| Compound | Space group | experiment | Functional | Bulk modulus [GPa] |
|---|---|---|---|---|
| orthorhombic InTi<sub>5</sub> | No. 65 | - | r2SCAN meta-GGA | 108 |
| Mn3GeCl8 | R-3m | - | r²SCAN+U+rVV10 | 23 |
| triclinic Sr<sub>6</sub>MnInB<sub>6</sub>O<sub>18</sub> | No. 2 | - | r²SCAN+U | 94 |
| ErVO4 | I41/amd | bulk modulus 134 GPa (single crystal, single-crystal XRD in helium) | r2SCAN meta-GGA | 150 |
| Na2Ba6Nb2O9(PO4)2 | P-3m1 | - | r2SCAN meta-GGA | 89 |
| rhombohedral TiUNa<sub>2</sub>O<sub>6</sub> | No. 146 | - | r2SCAN meta-GGA | 79 |
| monoclinic Ca<sub>8</sub>Sr<sub>3</sub>Ba<sub>3</sub> | No. 12 | - | r2SCAN meta-GGA | 13 |
| α-beryllium diiodide | No. 72 | - | r²SCAN+rVV10 | 10 |
| tetragonal Sn<sub>2</sub>Pt<sub>9</sub>Zr | No. 123 | - | r2SCAN meta-GGA | 225 |
| monoclinic IrNi | No. 12 | - | r2SCAN meta-GGA | 296 |
| Ta6NiAu | Pm-3 | - | r2SCAN meta-GGA | 214 |
| orthorhombic SrBa<sub>8</sub> | No. 63 | - | r2SCAN meta-GGA | 9 |
| triclinic C<sub>22</sub>H<sub>12</sub>N<sub>6</sub>NiS<sub>4</sub> | No. 2 | - | r²SCAN+rVV10 | 15 |
| monoclinic ZnNiCa | No. 12 | - | r2SCAN meta-GGA | 55 |
| monoclinic C<sub>8</sub>H<sub>16</sub>Au<sub>2</sub>N<sub>8</sub>Ni | No. 12 | - | r²SCAN+rVV10 | 16 |
| cubic GaNbCo<sub>2</sub> | No. 225 | - | r2SCAN meta-GGA | 206 |
| triclinic C<sub>8</sub>H<sub>7</sub>Cl<sub>2</sub>N<sub>3</sub>S | No. 2 | - | r²SCAN+rVV10 | 12 |
| hexagonal GaIrMg<sub>2</sub> | No. 194 | - | r2SCAN meta-GGA | 104 |
| hexagonal ZnMn<sub>4</sub>SiC<sub>2</sub> | No. 187 | - | r2SCAN meta-GGA | 169 |
| Sr3Fe2Cu2As4 | P2/c | - | r2SCAN meta-GGA | 65 |
| rhombohedral ZnRh<sub>3</sub>Ca<sub>2</sub> | No. 166 | - | r2SCAN meta-GGA | 115 |
| YPdPt2Ge2 | P-3m1 | - | r2SCAN meta-GGA | 142 |
| monoclinic PdPbLi<sub>4</sub>O<sub>6</sub> | No. 5 | - | r2SCAN meta-GGA | 90 |
| YS2 | C2/m | - | r2SCAN meta-GGA | 76 |